DFT results

formula; space group; case; theory; remark; result; experiment
Pb3S2Se; P-3m1; neutral Pb vacancy (next to 3 S and 3 Se), 24-atom cell; r2SCAN; -; "computed largest energy gap near the Fermi level 0.729 eV; computed E_gap (HOMO-LUMO) 0.000 eV"; -
Cd3Br5Cl; No. 8; -; PBEsol+D3(BJ); -; computed band-gap energy 2.6 eV; -
Ge2SSe; P21/m; sheet, 1 layer; rev-vdW-DF2; -; "mean nearest-neighbor separation 2.468 Å; thickness between the outermost atoms 2.504 Å; unit-cell parameter a 3.830 Å; b-axis lattice constant 4.292 Å"; -
beta-molybdenum diboride; -; -; PBEsol; -; average DOS within approximately ±0.2 eV of the Fermi level 0.306 states/eV per atom; -
Al3GaN3P(11-20) surface; No. 156; 4.9 Å film; PBE; -; γ_surf 1.1 J/m^2; -
RhCo; P63/mmc; -; PBEsol; -; cell volume per atom 12 A^3/atom; -
cubic perovskite strontium hafnium oxide; -; -; PW91; -; cell volume per atom 14 A^3/atom; -
ordered Mg0.25Cd0.75Se0.5Te0.25S0.25; No. 6; -; MACE-MPA-0+D3(BJ) (machine-learned potential); -; cell volume per atom 29 A^3/atom; -
HfVSi4; Amm2; -; vdW-DF-C09; -; average DOS within approximately ±0.2 eV of the Fermi level 0.599 states/eV per atom; -
WTaSe4; No. 187; Sc_Ta, 1 in 4; PET-OMat-S (machine-learned potential); doubtful: it includes the strain energy of another functional's geometry; energy of substitution -0.6 eV; -
Ba2GeSe2Te2; No. 11; -; r2SCAN; -; "unit-cell parameter a 7.516 Å; b-axis lattice constant 7.264 Å; lattice parameter c 9.369 Å; mass per unit volume 5.199 g/cm^3; mean nearest-neighbor separation 2.702 Å; lattice parameter β (conventional cell) 108.2 degrees"; a = 7.321, b = 7.191, c = 9.285 Å (diffraction structure determination, on the paper's own axes)
barium carbonate (BaCO3); No. 62; (001) slab, 4.4 Å film; PBE+D3(BJ); -; valence band maximum below the vacuum level 4.4 eV; -
PtMo; -; thin (001)-oriented layer, about 10 Å thick ({10-10} on the underlying hexagonal axes); LDA; -; work function φ 5.4 eV; -
Ge3Si3N8; Cc; -; mBJ; -; "computed largest energy gap near the Fermi level 4.811 eV; computed E_gap (HOMO-LUMO) 4.811 eV"; -
ZnCd2Mg3Se6; No. 8; P_Se (site 5 of 6), 8.33% P; PBEsol; -; "computed largest energy gap near the Fermi level 1.278 eV; computed E_gap (HOMO-LUMO) 0.000 eV"; -
Sn3S5Se; No. 146; 2D sheet, 2 layers; PBE+D3(BJ); -; cleaving energy 0.3 J/m^2; -